{"compound": "Ra5Bi2O2 (radium bismuth oxide)", "space_group": "P4/mmm", "method": "the RPA on the bulk modulus (on r2SCAN's orbitals)", "RPA bulk modulus [GPa]": 36.8}
{"compound": "BiSc4Te3 (bismuth scandium telluride)", "space_group": "I4/mmm", "method": "the RPA on the bulk modulus (on r2SCAN's orbitals)", "RPA bulk modulus [GPa]": 65.2}
{"compound": "rock-salt CeN", "method": "the RPA on the bulk modulus (on r2SCAN's orbitals)", "RPA bulk modulus [GPa]": 173, "measured": "bulk modulus 153 GPa (X-ray diffraction under pressure)"}
{"compound": "Y4Au2O (yttrium gold oxide)", "space_group": "I4/mmm", "method": "the RPA on the bulk modulus (on r2SCAN's orbitals)", "RPA bulk modulus [GPa]": 90.2}
{"compound": "C2 Hf4 O1", "space_group": "C2/m", "method": "the RPA on the bulk modulus (on r2SCAN's orbitals)", "RPA bulk modulus [GPa]": 198}
{"compound": "intermetallic HfNb2Mo", "space_group": "Immm", "method": "the RPA on the bulk modulus (on r2SCAN's orbitals)", "RPA bulk modulus [GPa]": 169}
{"compound": "intermetallic Zr6PdZn", "space_group": "I4/mmm", "method": "the RPA on the bulk modulus (on r2SCAN's orbitals)", "RPA bulk modulus [GPa]": 110.5}
{"compound": "Li2CuAl", "space_group": "F-43m", "method": "the RPA on the bulk modulus (on r2SCAN's orbitals)", "RPA bulk modulus [GPa]": 55.1}